First-principles data

Q: What does DFT-r2SCAN give for CuIn5S8 (C2) (remark: without LO-TO splitting)?
A: The top zone-centre optical mode is 337 cm-1.
When CuIn5S8 (thiospinel, F-43m) is measured, the highest zone-centre phonon is 360 cm⁻¹ (film, 300 K, Raman).

Task: estimate the DFT-r2SCAN result for RbV5S8 (Cm) (remark: without LO-TO splitting).
Answer: top zone-centre optical mode 405 cm-1

Task: estimate the DFT-r2SCAN result for Nd<sub>3</sub>CuSiS<sub>7</sub> (P6<sub>3</sub>) (remark: without LO-TO splitting).
Answer: top zone-centre optical mode 554 cm-1

Q: What does DFT-r2SCAN give for TaAlO<sub>4</sub> (C2/m) (remark: without LO-TO splitting)?
A: The top zone-centre optical mode is 954 cm-1.

Q: What does DFT-r2SCAN give for PbBa<sub>2</sub>B<sub>6</sub>O<sub>12</sub> (R-3c) (remark: without LO-TO splitting)?
A: The top zone-centre optical mode is 1526 cm-1.

Task: estimate the r2SCAN+rVV10 result for Pb<sub>5</sub>S<sub>2</sub>I<sub>6</sub> (C2/m) (remark: without LO-TO splitting).
Answer: top zone-centre optical mode 286 cm-1

Task: estimate the r2SCAN+rVV10 result for TlBiPo2 (R-3m) (remark: without LO-TO splitting).
Answer: top zone-centre optical mode 98 cm-1

Q: What does r2SCAN+U give for CuFe<sub>2</sub>O<sub>10</sub>P<sub>2</sub> (P2<sub>1</sub>/c) (remark: has imaginary modes; without LO-TO splitting)?
A: The top zone-centre optical mode is 1074 cm-1.

Q: What does DFT-r2SCAN give for CuAl2-type Sn<sub>2</sub>Fe (remark: without LO-TO splitting)?
A: The top zone-centre optical mode is 198 cm-1.

Q: What does r2SCAN+rVV10 give for InAgTeSe (R3m) (remark: without LO-TO splitting)?
A: The top zone-centre optical mode is 177 cm-1.

Task: estimate the DFT-r2SCAN result for monoclinic cesium bisulfate (remark: without LO-TO splitting).
Answer: top zone-centre optical mode 2964 cm-1

Task: estimate the r2SCAN+rVV10 result for SnSe (I4/m) (remark: without LO-TO splitting).
Answer: top zone-centre optical mode 205 cm-1

Q: What does r2SCAN+U give for MnB<sub>2</sub>F<sub>8</sub> (Pnma) (remark: has imaginary modes; without LO-TO splitting)?
A: The top zone-centre optical mode is 1239 cm-1.

Q: What does r2SCAN+rVV10 give for GeAs<sub>4</sub>Te<sub>7</sub> (P-3m1) (remark: has imaginary modes; without LO-TO splitting)?
A: The top zone-centre optical mode is 203 cm-1.

Q: What does r2SCAN+rVV10 give for RbPaF6 (Cmme) (remark: has imaginary modes; without LO-TO splitting)?
A: The top zone-centre optical mode is 566 cm-1.

Q: What does DFT-r2SCAN give for PdFeOTe (P4/nmm) (remark: without LO-TO splitting)?
A: The top zone-centre optical mode is 533 cm-1.

Task: estimate the DFT-r2SCAN result for Ca6InO8 (Fm-3m) (remark: without LO-TO splitting).
Answer: top zone-centre optical mode 484 cm-1

Q: What does DFT-r2SCAN give for Ta<sub>4</sub>Ca<sub>5</sub>O<sub>15</sub> (P-3c1) (remark: without LO-TO splitting)?
A: The top zone-centre optical mode is 881 cm-1.

Task: estimate the r2SCAN+rVV10 result for Na2LiY3Se6 (C2/m) (remark: without LO-TO splitting).
Answer: top zone-centre optical mode 235 cm-1

Task: estimate the DFT-r2SCAN result for HgCuBa<sub>2</sub>O<sub>4</sub> (P4/mmm) (remark: without LO-TO splitting).
Answer: top zone-centre optical mode 620 cm-1

Q: What does r2SCAN+rVV10 give for Sn<sub>2</sub>P<sub>2</sub>S<sub>6</sub> (Pc) (remark: without LO-TO splitting)?
A: The top zone-centre optical mode is 601 cm-1.

Task: estimate the r2SCAN+U result for CaV2O4 (C2221) (remark: without LO-TO splitting).
Answer: top zone-centre optical mode 644 cm-1

Q: What does DFT-r2SCAN give for AgCd3Zr3F20 (P63/m) (remark: has imaginary modes; without LO-TO splitting)?
A: The top zone-centre optical mode is 623 cm-1.

Task: estimate the r2SCAN+rVV10 result for In<sub>3</sub>AgAs<sub>2</sub>Se<sub>2</sub> (P-4m2) (remark: without LO-TO splitting).
Answer: top zone-centre optical mode 228 cm-1